Calculations on Ni3(PO4)2·8H2O (C2/m) with r2SCAN+U+rVV10 yield a formation energy from the elements of -1.43 eV per atom.
Calculations on Ti₃O₄ (I4/mmm, no. 139) with r²SCAN yield a crystallographic density D_x of 4.97 g/cm^3, an energy above the convex hull of competing phases of 40 meV/atom, an E_coh per atom of 6.65 eV per atom and a D(E_F) of 0.30 per eV per atom.
With r2SCAN+rVV10, we obtain for the VCr₂C₂ (130) surface (Cmcm, no. 63) (nonmagnetic calculation) an E_vac − E_F of 4.50 eV.
With r²SCAN, we obtain for Pr₂NiRu (P2₁/m, no. 11) a crystallographic density D_x of 7.95 g/cm^3, an energy above the convex hull of competing phases of 16 meV/atom and a D(E_F) of 0.45 per eV per atom.
Calculations on FePt₂ (I4/mmm, no. 139) with r²SCAN yield a crystallographic density D_x of 17.18 g/cm^3, an energy above the convex hull of competing phases of 4 meV/atom, an E_coh per atom of 5.63 eV per atom and a D(E_F) of 0.57 per eV per atom.
With r²SCAN, we obtain for Zr₃Co₈Cu (R3m, no. 160) an incompressibility of 164 GPa.
With the study of adsorption in BEEF-vdW (on RPBE's structures), we obtain for the MnIr₂ (201̄) surface (Cm, no. 8) a BEEF-vdW error estimate for E_ads(O) of 0.27 eV.
With r²SCAN, we obtain for UCo₂Ge₂ (C2/m, no. 12) a volume per atom of 15.7 A^3/atom. When UCo2Ge2 (I4/mmm) is measured, the volume is 15.81 Å³/atom (diffraction).